Q: What does rev-vdW-DF2 give for 3R-WS2 in R3m (at 1.5 GPa) (remark: without LO-TO splitting)?
A: The highest phonon wavenumber at q = 0 (without LO–TO splitting) is 428 cm-1.
As measured, WS2 (P63/mmc) at ambient pressure has a highest zone-centre phonon of 438.3 cm⁻¹ (powder, 300 K, infrared reflectance).

Task: estimate the MACE-MPA-0 (machine-learned potential) result for monoclinic MgCu2SnTeSe3 in Cm (remark: without LO-TO splitting).
Answer: highest phonon wavenumber at q = 0 (without LO–TO splitting) 254 cm-1

Task: estimate the DFT-r2SCAN result for ScZn3AlO6 in R3m (remark: without LO-TO splitting).
Answer: highest phonon wavenumber at q = 0 (without LO–TO splitting) 710 cm-1

Task: estimate the DFT-r2SCAN result for Cs5AuI4 in I4/mmm (remark: without LO-TO splitting).
Answer: highest phonon wavenumber at q = 0 (without LO–TO splitting) 75 cm-1

Task: estimate the DFT-PBEsol result for tetragonal Ta2CuAs4 in P-4m2 (remark: without LO-TO splitting).
Answer: highest phonon wavenumber at q = 0 (without LO–TO splitting) 279 cm-1

Q: What does r²SCAN+D3(BJ) give for tetragonal thorium nitride iodide (ThNI) in P4/nmm (remark: without LO-TO splitting)?
A: The highest phonon wavenumber at q = 0 (without LO–TO splitting) is 573 cm-1.

Q: What does DFT-PBEsol give for tetragonal IrNiCu2 in P4mm (remark: without LO-TO splitting)?
A: The highest phonon wavenumber at q = 0 (without LO–TO splitting) is 271 cm-1.

Task: estimate the SevenNet-0 (machine-learned potential) result for Al2SSe2 in Cm (remark: without LO-TO splitting).
Answer: highest phonon wavenumber at q = 0 (without LO–TO splitting) 390 cm-1

Q: What does DFT-PBEsol give for tetragonal cesium niobate (CsNbO3) in P4mm (remark: without LO-TO splitting)?
A: The highest phonon wavenumber at q = 0 (without LO–TO splitting) is 852 cm-1.

Q: What does rVV10 give for rhombohedral GeNH6F in R3m (remark: without LO-TO splitting)?
A: The highest phonon wavenumber at q = 0 (without LO–TO splitting) is 2902 cm-1.

Q: What does PET-MAD-S 1.6 (machine-learned potential) give for KScCdF6 in P312 (remark: without LO-TO splitting)?
A: The highest phonon wavenumber at q = 0 (without LO–TO splitting) is 482 cm-1.

Q: What does PET-OMAD-S (machine-learned potential) give for rhombohedral V3W2 in R-3m (remark: without LO-TO splitting)?
A: The highest phonon wavenumber at q = 0 (without LO–TO splitting) is 273 cm-1.

Q: What does PET-OMat-S (machine-learned potential) give for tetragonal LaCu2Ga2 in I4/mmm (remark: without LO-TO splitting)?
A: The highest phonon wavenumber at q = 0 (without LO–TO splitting) is 198 cm-1.

Q: What does vdW-DF3-opt2 give for tetragonal cupric oxide (CuO) in P4_2/mmc ((100) in-plane biaxial strain of +4.5%) (remark: without LO-TO splitting)?
A: The highest phonon wavenumber at q = 0 (without LO–TO splitting) is 461 cm-1.
Experimentally, unstrained CuO (monoclinic (tenorite), C2/c) has a highest zone-centre phonon of 625 cm⁻¹ (powder, 300 K, Raman spectroscopy).

Task: estimate the DFT-PBEsol result for tetragonal LaScP2 in P4/mmm (remark: without LO-TO splitting).
Answer: highest phonon wavenumber at q = 0 (without LO–TO splitting) 324 cm-1

Q: What does optB88-vdW give for cubic Ba2AuAs in Fm-3m (remark: without LO-TO splitting)?
A: The highest phonon wavenumber at q = 0 (without LO–TO splitting) is 105 cm-1.

Task: estimate the MACE-MPA-0 (machine-learned potential) result for monoclinic SrRu2S4O2 in C2 ((001)-plane biaxial strain: +2%, cell clamped out of plane) (remark: doubtful: it relaxed to a cell whose proportions differ from the given one's by over 8%; without LO-TO splitting).
Answer: highest phonon wavenumber at q = 0 (without LO–TO splitting) 426 cm-1

Task: estimate the DFT-HSE06 result for antiperovskite Ca3SnO in Pm-3m (remark: without LO-TO splitting).
Answer: highest phonon wavenumber at q = 0 (without LO–TO splitting) 291 cm-1

Task: estimate the MACE-MPA-0 (machine-learned potential) result for Hf3SnS8 in P2 (remark: without LO-TO splitting).
Answer: highest phonon wavenumber at q = 0 (without LO–TO splitting) 359 cm-1

Task: estimate the DFT-HSE06 result for V6RhSi in Pm-3 (remark: without LO-TO splitting).
Answer: highest phonon wavenumber at q = 0 (without LO–TO splitting) 335 cm-1

Q: What does DFT-PBEsol give for tetragonal LiIn3As2Te2 in P-4m2 (remark: without LO-TO splitting)?
A: The highest phonon wavenumber at q = 0 (without LO–TO splitting) is 336 cm-1.

Q: What does DFT-r2SCAN give for trigonal ZrGe2O6 in P-31m (remark: without LO-TO splitting)?
A: The highest phonon wavenumber at q = 0 (without LO–TO splitting) is 767 cm-1.

Task: estimate the DFT-r2SCAN result for tetragonal LaTaN2Se in P4mm (remark: without LO-TO splitting).
Answer: highest phonon wavenumber at q = 0 (without LO–TO splitting) 581 cm-1

Task: estimate the DFT-r2SCAN result for rhombohedral CdBe3Te4 in R3m (remark: without LO-TO splitting).
Answer: highest phonon wavenumber at q = 0 (without LO–TO splitting) 494 cm-1

Task: estimate the DFT-PBEsol result for Ga4AsBi3 in I-42m (remark: without LO-TO splitting).
Answer: highest phonon wavenumber at q = 0 (without LO–TO splitting) 227 cm-1

Task: estimate the DFT-PBEsol result for MnCo2Sn3 in Cmmm (+2% biaxial strain in the (100) plane, other dimensions held) (remark: without LO-TO splitting).
Answer: highest phonon wavenumber at q = 0 (without LO–TO splitting) 254 cm-1

Task: estimate the DFT-PBEsol result for cubic HfCo3 in Pm-3m (remark: without LO-TO splitting).
Answer: highest phonon wavenumber at q = 0 (without LO–TO splitting) 246 cm-1

Task: estimate the rVV10 result for rhombohedral GePTe3 in R-3 ((0001) in-plane biaxial strain of -3%) (remark: without LO-TO splitting).
Answer: highest phonon wavenumber at q = 0 (without LO–TO splitting) 268 cm-1

Task: estimate the DFT-r2SCAN result for trigonal Ga6N3PAs2 in P31m (remark: without LO-TO splitting).
Answer: highest phonon wavenumber at q = 0 (without LO–TO splitting) 580 cm-1

Q: What does PET-OMAD-S (machine-learned potential) give for TiMo2AlC2 MAX phase (remark: without LO-TO splitting)?
A: The highest phonon wavenumber at q = 0 (without LO–TO splitting) is 704 cm-1.
Experiment gives TiMo2AlC2 (P63/mmc) a highest zone-centre phonon of 704.2 cm⁻¹ (powder, Raman).

Q: What does r²SCAN+D3(BJ)-ATM give for orthorhombic Si2CN4 in Aea2 (under +1.5% shear between [001] and [100]) (remark: without LO-TO splitting)?
A: The highest phonon wavenumber at q = 0 (without LO–TO splitting) is 2339 cm-1.

Q: What does optPBE-vdW give for hexagonal PdGaO2 in P6_3/mmc (remark: without LO-TO splitting)?
A: The highest phonon wavenumber at q = 0 (without LO–TO splitting) is 694 cm-1.